Simulation summary

* ZnSe (zinc monoselenide) (P6₃mc, #186), on the lattice of ZnS: PBE elastic constant C33 168.3 GPa, elastic constant C44 18.57 GPa, Poisson's ratio (Hill average) 0.404, longitudinal speed of sound in a polycrystal 4.829 km/s, transverse speed of sound in a polycrystal 1.942 km/s, elastic Debye temperature 240.3 K [expt.: unstrained ZnSe (F-43m): longitudinal speed of sound 4.27 km/s (298 K), transverse speed of sound 2.46 km/s; unstrained ZnSe (sphalerite, F-43m): Poisson's ratio 0.28 (CVD material), Debye temperature 278 K (0 K)]
* BN (P-6m2): rev-vdW-DF2 elastic constant C33 36.48 GPa, elastic constant C44 6.20 GPa
* TaMo₂CN₂ (P-6m2, #187): PBEsol elastic constant C33 860.6 GPa, elastic constant C44 221.7 GPa, Drude plasma energy (mean over directions) 4.333 eV, Drude plasma energy (in the basal plane) 4.310 eV, Drude plasma energy (along c) 4.378 eV, resistivity times mean free path, ρλ (mean over directions) 13.07 10⁻¹⁶ Ω m²
* InAlN2 (P3m1): PBEsol elastic constant C33 331.5 GPa, elastic constant C44 62.00 GPa
* BaCaTi₂O₆ (P4/mmm, #123): PBEsol elastic constant C33 333.9 GPa, elastic constant C44 89.83 GPa, Poisson's ratio (Hill average) 0.263, longitudinal speed of sound in a polycrystal 7.907 km/s, transverse speed of sound in a polycrystal 4.485 km/s, elastic Debye temperature 648.5 K
* kesterite Ag₂ZnSiSe₄: r2SCAN elastic constant C33 66.16 GPa, elastic constant C44 17.85 GPa, Poisson's ratio (Hill average) 0.373, longitudinal speed of sound in a polycrystal 3.837 km/s, transverse speed of sound in a polycrystal 1.725 km/s, elastic Debye temperature 200.4 K
* GeSi₅C₆ (P3m1, #156): PBEsol elastic constant C33 527.7 GPa, elastic constant C44 154.0 GPa
* BP (boron monophosphide) (R-3m, #166): PBEsol elastic constant C33 392.2 GPa, elastic constant C44 136.9 GPa, Poisson's ratio (Hill average) 0.140, Vickers hardness (empirical estimate) 23.32 GPa, longitudinal speed of sound in a polycrystal 11.21 km/s, transverse speed of sound in a polycrystal 7.256 km/s [expt.: BP (F-43m): Poisson's ratio 0.19, nanoindentation hardness 26 GPa (polycrystal, load 0.5 N, Berkovich nanoindentation)]
* 1T-hafnium(IV) selenide (P-3m1, #164): optB88-vdW elastic constant C33 37.76 GPa, elastic constant C44 9.77 GPa
* hexagonal-diamond Ge (P63/mmc), started as lonsdaleite: PBEsol (remark: doubtful) elastic constant C33 145.0 GPa
* Mg2Sb (I4/mmm): PBEsol elastic constant C33 79.05 GPa, elastic constant C44 7.06 GPa, Poisson's ratio (Hill average) 0.357, longitudinal speed of sound in a polycrystal 4.144 km/s, transverse speed of sound in a polycrystal 1.952 km/s, elastic Debye temperature 229.4 K
* La6AlPb (P4/mmm): PBE elastic constant C33 58.97 GPa, elastic constant C44 27.95 GPa
* hcp elemental cadmium: r2SCAN+D3(BJ) elastic constant C33 43.85 GPa, elastic constant C44 16.04 GPa, Poisson's ratio (Hill average) 0.310, longitudinal speed of sound in a polycrystal 3.130 km/s, transverse speed of sound in a polycrystal 1.643 km/s, elastic Debye temperature 197.6 K [expt.: C33 51.3 GPa (hexagonal, single crystal, 293 K, ultrasonic), C44 20.4 GPa (hcp, single crystal), Poisson's ratio 0.3 (polycrystal, 295 K), longitudinal speed of sound 2.78 km/s (plate (bulk) velocity), transverse speed of sound 1.5 km/s (polycrystal, 293 K), Debye temperature 209 K (A3)]
* K₃IBr₂ (P-3m1, #164): LDA elastic constant C33 24.58 GPa, elastic constant C44 15.49 GPa
* Sr₂ZrSnO₆ (P4/mmm, #123), at 8 GPa: LDA elastic constant C33 426.7 GPa, elastic constant C44 83.52 GPa, Poisson's ratio (Hill average) 0.279, longitudinal speed of sound in a polycrystal 7.551 km/s, transverse speed of sound in a polycrystal 4.183 km/s, elastic Debye temperature 591.6 K
* 3R-tungsten(IV) selenide: GFN1-xTB (tight binding) elastic constant C33 67.81 GPa, elastic constant C44 17.91 GPa
* SnSSe (P3m1, #156): PBE+D3(BJ) elastic constant C33 30.65 GPa, elastic constant C44 11.18 GPa
* YAlO₃ (yttrium monoaluminate) (R32, #155): r2SCAN elastic constant C33 240.0 GPa, elastic constant C44 77.88 GPa, Poisson's ratio (Hill average) 0.311, longitudinal speed of sound in a polycrystal 7.861 km/s, transverse speed of sound in a polycrystal 4.118 km/s, elastic Debye temperature 609.9 K [expt.: YAlO3 (Pnma): longitudinal speed of sound 8.127 km/s (isotropic value from measured K); YAlO3 (perovskite structure, Pnma): transverse speed of sound 4.57 km/s (polycrystal)]
* In₂GaAlP₄ (P3m1, #156), on the lattice of In2GaAlAs4: PBE elastic constant C33 97.35 GPa, elastic constant C44 29.33 GPa
* SiC (carborundum) (R-3m, #166): LDA elastic constant C33 513.8 GPa, elastic constant C44 120.8 GPa
* tungstenite (tungsten(IV) sulfide) (P6₃/mmc, #194): rev-vdW-DF2 elastic constant C33 52.10 GPa, elastic constant C44 17.42 GPa, Poisson's ratio (Hill average) 0.206
* Sn2GeSi5 (P-42m): LDA elastic constant C33 129.1 GPa, elastic constant C44 62.09 GPa, Poisson's ratio (Hill average) 0.228, Vickers hardness (empirical estimate) 7.730 GPa, longitudinal speed of sound in a polycrystal 5.953 km/s, transverse speed of sound in a polycrystal 3.535 km/s
* ilmenite NaSbO3 (R-3): PBEsol elastic constant C33 88.44 GPa, elastic constant C44 21.12 GPa, Poisson's ratio (Hill average) 0.294, longitudinal speed of sound in a polycrystal 5.135 km/s, transverse speed of sound in a polycrystal 2.774 km/s, elastic Debye temperature 390.4 K
* wurtzite aluminium arsenide: PBE+D3(BJ) elastic constant C33 151.4 GPa, elastic constant C44 32.24 GPa, Poisson's ratio (Hill average) 0.268, Vickers hardness (empirical estimate) 6.005 GPa, longitudinal speed of sound in a polycrystal 5.816 km/s, transverse speed of sound in a polycrystal 3.276 km/s [expt.: AlAs (F-43m): longitudinal speed of sound 5.7 km/s (approximate, derived from GaAs/AlAs superlattice line frequencies with elastic model, along growth axis, Raman folded acoustic phonons); AlAs (sphalerite, F-43m): microindentation hardness 5 GPa (50 g load); AlAs (zincblende, F-43m): Poisson's ratio 0.3]